Simulation summary

Crystal, Space group, System, Theory, Remark, Calculated minimum direct band gap [eV], measured
PbF2, P212121, +6.75% shear strain between [100] and [010], rSCAN, -, 4.631, "unstrained PbF2 (Fm-3m): band gap 5.84 eV (298 K, reflectance)"
SnSb2Te4, -, "atomically thin sheet, +1% biaxial strain in its plane", rSCAN, -, 0.810, -
perovskite BaZrS3, Pnma, -, PBEsol, -, 0.590, "band gap 1.81 eV (distorted perovskite, ceramic, 300 K, photoluminescence)"
BST50, "Amm2, orthorhombic", -1% biaxial strain in the (010) plane, PBE, -, 2.341, "BaSrTi2O6 (alloy, Pm-3m): smallest direct gap 3.96 eV (film, optical transmittance)"
Ge4SSe2Te, "Pm, monoclinic", +2% biaxial strain in the (001) plane, rev-vdW-DF2, -, 0.771, -
GeSi3O8, "C2/m, monoclinic", -, PBE, -, 3.594, -
MgPbSSe, "R3m, rhombohedral", -, PBE, -, 1.151, -
barium titanate, "Amm2, orthorhombic", +1% biaxial strain in the (001) plane, PBE0, -, 4.671, "unstrained BaTiO3 (tetragonal, P4mm): smallest direct gap 3.05 eV (single crystal, 298 K, from k^2 extrapolation, optical absorption edge)"
Al8O8TeSe3, "C2/m, monoclinic", at 7.5 GPa, r2SCAN, -, 0.614, -
Hf2TiS3Se3, -, "atomically thin sheet, +1% biaxial strain in its plane", SCAN, -, 1.026, -
wurtzite indium phosphide, -, -, PBE0@PBE, -, 2.036, "InP (P63mc): band gap 1.42 eV (nanostructure, 300 K, photoluminescence)"
rutile magnesium fluoride, -, +0.5% biaxial strain in the (001) plane, PBEsol, -, 6.880, unstrained MgF2 (P42/mnm): band gap 12.2 eV
BaSr3F8, "R-3m, rhombohedral", +0.5% biaxial strain in the (0001) plane, PBEsol, -, 6.764, -
tetragonal perovskite lead titanate, -, -1.5% uniaxial strain along [001], PBE, -, 2.915, -
CaF2, Fm-3m, -, PW91, -, 7.709, "smallest direct gap 11.7 eV (fluorite, single crystal, Γ15-Γ1 interband transition, above exciton peak, reflection spectra)"
Al6Ga2P7N, Cm, +3% shear strain between [001] and [010], HSE06@PBE, -, 1.321, -
Ga6PAs5, "P3m1, trigonal", -, PBE0, -, 2.245, -
Y2ReO5, P4/n, -, PBEsol, -, 0.815, -
HT-clinoenstatite magnesium metasilicate, -, -, SCAN, -, 5.237, "MgSiO3 (enstatite, Pbca): band gap 8.8 eV (300 K, normal-incidence specular reflectance)"
KRbAu2O4, "Amm2, orthorhombic", -3% biaxial strain in the (001) plane, HSE06@PBE, -, 3.807, -
scandium aluminate, "C2/m, monoclinic", -1.5% uniaxial strain along [100], PBEsol, -, 4.413, -
Pb2HfTiO6, "Amm2, orthorhombic", -, HSE06, "doubtful: the step to a band edge, which was taken from another method's bands, may not hold here", 3.643, -
BaPbSn2O6, "Pmm2, orthorhombic", -, PBE0@PBE, -, 4.109, -
Al5InAs3P3, P1, -, rSCAN, -, 1.922, -